First-principles data

formula, symmetry, method, remark, result, measured
BaLaSb, #139, r2SCAN+rVV10, the magnetic order is undecided, largest atomic moment 0.37 μB; magnetisation 0.08 T; size of the spin polarisation at Fermi level 38 %; lead of parallel spins over the best other order 1 meV per magnetic atom, -
CaCrB4, #65, DFT-r2SCAN, -, largest atomic moment 2.06 μB; magnetisation 0.00 T; lead of parallel spins over the best other order -262 meV per magnetic atom, -
Ta3Co, #223, r2SCAN+rVV10, -, largest atomic moment 0.79 μB; magnetisation 0.07 T; size of the spin polarisation at Fermi level 7 %; lead of parallel spins over the best other order 2 meV per magnetic atom, -
LaYCd4, #47, DFT-r2SCAN, the magnetic order is undecided, largest atomic moment 0.10 μB; magnetisation 0.02 T; size of the spin polarisation at Fermi level 0.0 %; lead of parallel spins over the best other order 1.7 meV per magnetic atom, -
Sc2FePd, #225, DFT-r2SCAN, -, largest atomic moment 1.99 μB; magnetisation 0.00 T; size of the spin polarisation at Fermi level 0.0 %; lead of parallel spins over the best other order -61.3 meV per magnetic atom, -
Y3Ni, Cmcm, DFT-r2SCAN, -, largest atomic moment 0.13 μB; magnetisation 0.13 T; size of the spin polarisation at Fermi level 18 %; lead of parallel spins over the best other order 18 meV per magnetic atom, -
CrSbS3, #62, DFT-r2SCAN, the magnetic order is undecided, largest atomic moment 2.76 μB; magnetisation 0.33 T; lead of parallel spins over the best other order 1 meV per magnetic atom, "ordered moment 2.37 μB (for Cr, neutron powder diffraction)"
MnSbTe2Br, P3m1, r2SCAN+rVV10, -, largest atomic moment 4.47 μB; magnetisation 0.00 T; lead of parallel spins over the best other order -1 meV per magnetic atom, -